DFT results

We ran DFT-PBEsol on L12 NbCo3 (Pm-3m) (+1.6% uniaxial strain along [001]) and found that its V/N is 11.6 Å3/atom.

We ran DFT-PBEsol on Be2ZnCd2SSe4 (Cc) (P1 order with 58% unlike pairs) and found that its V/N is 21.4 Å3/atom.

We ran r²SCAN+rVV10 on Pb₃ZrTiRuO₉ (Amm2, No. 38) (+2.4% equibiaxial strain in (100)) and found that its V/N is 13.4 Å3/atom.

When C6H7N3OS (P21/c) is measured, the volume is 10.88 Å³/atom (293 K, diffraction). When C₆H₇N₃OS (P2₁/c, No. 14) is calculated with r²SCAN+D3(BJ)-ATM, the V/N is 10.4 Å3/atom.

We ran DFT-PBEsol on Ba₃As₂S₈ (P3̄m1, No. 164) and found that its V/N is 25.7 Å3/atom.

We ran DFT-HSE06 on Rb₂PbTe₂ (Ibam, No. 72) (-0.75% equibiaxial strain in (001)) and found that its V/N is 47.4 Å3/atom.

We ran DFT-r2SCAN on Sr₂LaMn₂O₇ (I4mm, No. 107) (spins antiparallel between neighbouring (110) planes) and found that its V/N is 12.4 Å3/atom.

When La2Au2AlInGa4 (Pmm2) is calculated with DFT-HSE06, the V/N is 21.4 Å3/atom.

In experiments on ZrPd3 (P63/mmc), the volume is 15.74 Å³/atom (diffraction). When ZrPd₃ (Pm3̄m, No. 221) is calculated with rev-vdW-DF2, the V/N is 16.1 Å3/atom.

When Mg2Be4Se3Te3 (P3m1) is calculated with DFT-r2SCAN, the V/N is 23.0 Å3/atom.

We ran SevenNet-0+D3(BJ) (machine-learned potential) on C₁₀H₁₀Br₂N₂ (P1̄, No. 2) and found that its V/N is 10.9 Å3/atom.

When HfTi₂C₂ (P3m1, No. 156) (at p = 10 GPa) is calculated with DFT-PBEsol, the V/N is 12.3 Å3/atom.

When BaAgNiAl₅ (C2/c, No. 15) is calculated with DFT-r2SCAN, the V/N is 19.4 Å3/atom.

Measurements on PdTe (P63/mmc) find a volume of 21.17 Å³/atom (diffraction). We ran DFT-r2SCAN on PdTe (palladium monotelluride) (F4̄3m, No. 216) and found that its V/N is 26.9 Å3/atom.

We ran vdW-DF3-opt1 on In₂B₂NAs₃ (Amm2, No. 38) and found that its V/N is 17.7 Å3/atom.

We ran PET-MAD-S 1.6 (machine-learned potential) on Cu2SiTe3 (Cm) (Imm2 order) and found that its V/N is 26.1 Å3/atom.

When PbSnCdTe₃ (Imm2, No. 44) is calculated with DFT-r2SCAN, the V/N is 31.8 Å3/atom.

When TaNb₂Mo₁₃ (P4/mmm, No. 123) is calculated with PET-MAD-S 1.6 (machine-learned potential), the V/N is 16.1 Å3/atom.

When MnCoZn₄ (Immm, No. 71) is calculated with MACE-MPA-0 (machine-learned potential), the V/N is 13.5 Å3/atom.

In the lab, Mn2Au5 (C2/m) shows a volume of 16.67 Å³/atom (diffraction). When Mn₂Au₅ (C2/m, No. 12) (spins antiparallel between neighbouring (010) planes) is calculated with DFT-r2SCAN, the V/N is 17.0 Å3/atom.

We ran DFT-HSE06 on Pb₃Nb₂TiO₉ (P3̄m1, No. 164) and found that its V/N is 12.9 Å3/atom.

When Cd₃PtGa₃Ge₂ (P6̄2m, No. 189) is calculated with DFT-PBEsol, the V/N is 18.8 Å3/atom.

When Fe2Pt7 (P-31m) is calculated with MEAM (force field), the V/N is 14.4 Å3/atom.

When RbLiCuSe2 (I-4m2) is calculated with SevenNet-0 (machine-learned potential), the V/N is 24.0 Å3/atom.